rVV10 predicts that the P_S defect (site 2 of 3) in MoVS3Se in Pmm2 (site fraction 1/12) has a ΔE_sub of 1.76 eV.

RPA@r2SCAN predicts that Ti3Te in Pm-3n has a formation enthalpy of -0.33 eV/atom.

PBEsol+U gives a (100)-oriented surface of DyAu2Al2 in P4/nmm (d_slab = 4.3 Å) a net magnetic moment μ of 1.06 Bohr magnetons per atom.

DFT-PBEsol predicts that Ru2Rh2Co5Pt in C2/m has a formation enthalpy of 0.11 eV/atom.

DFT-HSE06 gives a (101)-oriented surface of NbAu4 in I4/mmm (d_slab = 8.6 Å) an electron work function of 4.76 eV.

DFT-PBEsol gives magnesium methanide (Mg2C) in P-3m1 a theoretical bandgap energy of 0.00 eV.

DFT-r2SCAN gives a (10-10)-oriented surface of Cr2Al in P-3m1 (d_slab = 7.0 Å) a theoretical bandgap energy of 0.00 eV.

DFT (LDA) gives the S_Ni defect (site 1 of 2) in BaNi4O8 in R-3m (site fraction 1/8) (remark: doubtful: it includes the strain energy of another functional's geometry) a ΔE_sub of 0.27 eV.

HISS gives CsRbK2Pt2Te4 in C2 an incompressibility of 25 GPa.

DFT-r2SCAN gives a (11-20)-oriented surface of In3AlP4 in R-3m (d_slab = 5.7 Å) an E_surf of 0.85 J/m2.

r2SCAN+D3(BJ)+SOC predicts that a (100)-oriented surface of HfTaN in P4/nmm (d_slab = 6.5 Å) (remark: doubtful: it includes the strain energy of another functional's geometry) has an E_surf of 3.05 J/m2.

DFT (LDA) predicts that a 2D sheet of PdV2S2Se4 in C2/m (1L) has an electron work function of 5.69 eV.

MACE-MPA-0 (machine-learned potential) gives the N_B defect in ZrFe3B2 in P6/mmm (site fraction 1/12) a ΔE_sub of 0.86 eV.

MACE-MPA-0 (machine-learned potential) predicts that Zr2Ta3Si4 in P21/c has a Hill-averaged shear modulus G_H of 112.6 GPa, a VRH Young's modulus of 282.7 GPa, a highest Γ-point phonon frequency of the simulation cell of 445.8 1/cm, a Poisson's ratio (Hill) of 0.256, a polycrystalline P-wave velocity of 6.109 km s⁻¹ and a transverse elastic wave velocity in the polycrystal of 3.500 km s⁻¹.

r2SCAN+SOC gives a (110)-oriented surface of W2Mo3 in I4/mmm (d_slab = 8.9 Å) an E_surf of 3.25 J/m2.

MACE-MPA-0+D3(BJ) (machine-learned potential) gives zinc indium selenide (ZnIn2Se4) in Cm a volume per atom of 26.7 Å^3/atom. Experimentally, ZnIn2Se4 (I-4) has a volume of 26.60 Å³/atom (diffraction).